First-principles data

At the the RPA on the volume (on r2SCAN's orbitals) level, Ru<sub>2</sub>Be<sub>17</sub> [No. 166] shows a RPA equilibrium volume of 8.58 Å^3/atom. At the r2SCAN+rVV10 level, CuInZrTe<sub>4</sub> [No. 8] shows a formation energy from the elements of -0.6 eV per atom. According to r2SCAN+rVV10, Y<sub>2</sub>BiO<sub>5</sub> [No. 2] has a formation energy from the elements of -2.9 eV per atom. According to r2SCAN, La<sub>2</sub>Mg<sub>3</sub>Ge<sub>3</sub> [No. 194] has a magnetization M of 0.0 μ_B/atom. At the HSE06 level, Lu<sub>2</sub>Sc<sub>6</sub>AlN<sub>9</sub> [No. 148] shows a formation energy from the elements of -1.9 eV per atom. According to r2SCAN, KSrNbVO<sub>6</sub> [No. 70] has a crystal density of 5.04 g/cm^3, an energy relative to competing phases of 49 meV atom⁻¹ and an E<sub>coh</sub> per atom of 5.95 eV per atom. According to r2SCAN+U, BaCaTiF<sub>7</sub> [No. 14] (remark: the magnetic order is undecided) has a magnetization M of 0.1 μ_B/atom. At the r2SCAN+rVV10 level, Cu<sub>2</sub>AuAsS<sub>4</sub> [No. 121] shows a mean atomic volume of 19 Å^3/atom. According to r2SCAN, CoSc<sub>2</sub>VN<sub>4</sub> [No. 14] has a highest magnetic moment on any atom of 1.22 μ_B, a magnetization of 0.00 T, a spin polarization ratio at the Fermi energy (absolute value) of 0.00 % and an E(lowest non-FM order) − E(FM) of -11 meV per magnetic atom. According to r2SCAN, TiTaNb<sub>2</sub>C<sub>4</sub> [No. 166] has a mean atomic volume of 11 Å^3/atom. According to r2SCAN, Co<sub>4</sub>Pd<sub>5</sub> [No. 139] has a crystal density of 10.61 g/cm^3, an energy relative to competing phases of 58 meV atom⁻¹, an E<sub>coh</sub> per atom of 4.34 eV per atom and a D(E<sub>F</sub>) of 0.64 per eV per atom. At the r2SCAN level, Ba<sub>2</sub>LuO<sub>3</sub>(O<sub>2</sub>) [No. 59] shows a mean atomic volume of 17 Å^3/atom. At the r2SCAN level, glaserite-type tripotassium sodium diselenate [No. 164] shows a magnetization M of 0.0 μ_B/atom. At the r2SCAN level, VN (vanadium nitride) [No. 194] shows a compression modulus of 273 GPa. As measured, VN (Fm-3m) has a bulk modulus of 267.7 GPa (film, from elastic constants measured by line-focus acoustic microscopy). According to r2SCAN+rVV10, ZnGeSb2 [P21/m] has a magnetization M of 0.0 μ_B/atom. According to r2SCAN+U+rVV10, CrSn2O6 [P21/c] has a formation energy from the elements of -2.0 eV per atom. At the r2SCAN level, Li<sub>2</sub>CrNbV<sub>2</sub>O<sub>8</sub> [No. 15] shows a compression modulus of 126 GPa. According to r2SCAN+rVV10, the (40-1) face of Tl<sub>4</sub>SnS<sub>4</sub> [No. 12] has a surface energy of 0.3 J/m². At the AMSET (on r2SCAN's bands) level, RhSCl [No. 186] (light: 405, lifetime: 1, gap: HSE06, bands: semilocal) shows a μ<sub>e</sub> in the photovoltaic cell of 16.4 cm2/V·s and a hole mobility in the cell of 9.9 cm2/V·s. At the r2SCAN level, Cu2IrO5 [P21/c] shows a crystal density of 8.09 g/cm^3, an energy relative to competing phases of 40 meV atom⁻¹, an E<sub>coh</sub> per atom of 4.36 eV per atom and a D(E<sub>F</sub>) of 0.23 per eV per atom. According to r2SCAN+rVV10, WS4 [P1] has a calculated smallest valence-to-conduction band separation at the same k-point of 1.99 eV. According to r2SCAN, MgZrS<sub>3</sub> [No. 148] has a magnetization M of 0.0 μ_B/atom. According to r2SCAN, In<sub>2</sub>SnTe [No. 51] has a magnetization M of 0.0 μ_B/atom. According to r2SCAN+rVV10, zinc blende manganese telluride has a structural energy difference, rocksalt (RS) minus this structure of 28 meV atom⁻¹. At the r2SCAN level, CrTcO<sub>4</sub> [No. 109] (remark: not an altermagnet) shows a maximum spin polarization of the current over all directions of 0.00 %, a maximum altermagnetic spin splitting of 0.00 eV and an average altermagnetic (AM) splitting of opposite-spin bands of 0.000 eV. According to HSE06, NaFeO2 [P213] has a highest magnetic moment on any atom of 3.69 μ_B, a magnetization of 0.00 T and an E(lowest non-FM order) − E(FM) of -311 meV per magnetic atom. As measured, NaFeO2 (R-3m) has a saturation moment per atom of 1.25 μB (in a saturating field, pulsed-field magnetization to 25 T). As measured, NaFeO2 (β, Pna21) has an ordered moment of 4.2 μB (for Fe, 290 K). At the r2SCAN level, the (120) face of V<sub>2</sub>NiPtSi<sub>2</sub> [No. 31] shows a surface energy of 2.0 J/m². At the r2SCAN level, the (11-23) surface of TaMn2Fe6 [R-3] shows a vacuum work function of 4.0 eV. At the r2SCAN+U level, Cu<sub>2</sub>NiO<sub>3</sub> [No. 15] shows a formation energy from the elements of -0.9 eV per atom. At the r2SCAN level, Ti<sub>4</sub>ZnN<sub>2</sub> [No. 63] shows a calculated E<sub>gap</sub> of 0.0 eV. According to r2SCAN+rVV10, BiGa<sub>3</sub>O<sub>6</sub> [No. 57] has a formation energy from the elements of -1.9 eV per atom. At the r2SCAN level, TiMo [No. 221] shows a mean atomic volume of 16 Å^3/atom.